Computed values

Al7As2Sb5 (R3m) was studied in LDA (remark: doubtful: it includes the strain energy of another functional's geometry), where its formation energy per atom equals -0.25 eV atom⁻¹.

CdHg₂ZnTe₄ (P4̄m2, #115) (+1% biaxial strain in the (110) plane) was studied in PET-OMat-S (machine-learned potential) (remark: without LO-TO splitting), where its highest-frequency Γ mode without LO–TO splitting equals 163 cm⁻¹.

Within BEEF-vdW, Sc₃CoIn₂ (P4/mmm, #123) (+1.2% biaxial strain in the (110) plane) is found to have a calculated energy gap of 0.00 eV.

Within r2SCAN, SrCu₂O₄ (I4₁/a, #88) is found to have a formation energy per atom of -1.47 eV atom⁻¹.

ScAlN2 (R-3m) (-0.8% uniaxial strain along [11-20]) was studied in SCAN+rVV10, where its V/N equals 9.7 A^3/atom.

Measurements on unstrained SiS2 (Ibam) find a volume of 24.96 Å³/atom (diffraction). Within rev-vdW-DF2, orthorhombic SiS₂ (-1% uniaxial strain along [100]) is found to have a V/N of 24.0 A^3/atom.

When Ti3Al (P63/mmc) is measured, the volume is 16.72 Å³/atom (300 K, diffraction). Within MEAM (force field), L12 Ti₃Al (Pm3̄m, #221) is found to have a V/N of 17.0 A^3/atom.

NbVMo2 (P4/mmm) was studied in PBEsol, where its elastic tensor component C13 equals 149.6 GPa, its elastic tensor component C33 equals 400.6 GPa, its elastic tensor component C44 equals 63.70 GPa, its direction-averaged ω_p equals 8.086 eV, its in-plane Drude plasma frequency equals 8.044 eV and its c-axis unscreened plasma energy equals 8.169 eV.

TiCuAl₆ (P4/mmm, #123) was studied in r2SCAN, where its density of states N(E) averaged over approximately E_F ± 0.2 eV equals 0.514 states/eV per atom.

Within PBEsol, CaMgYWO₆ (Cm, #8) is found to have a formation energy per atom of -2.74 eV atom⁻¹.

Within SevenNet-l3i5 (machine-learned potential), kesterite-type Cu₂ZnGeTe₄ (+2% uniaxial strain along [100], other dimensions held) (remark: without LO-TO splitting) is found to have a highest-frequency Γ mode without LO–TO splitting of 204 cm⁻¹.

NbO (Pm-3m) (+3% biaxial strain in the (110) plane, other dimensions held) was studied in HSEsol+SOC, where its density of states N(E) averaged over approximately E_F ± 0.2 eV equals 0.246 states/eV per atom, its E(ε) − E(0) equals 42.06 meV per atom and its average in-plane stress (σ_xx + σ_yy)/2 (tensile > 0) equals 17.43 GPa.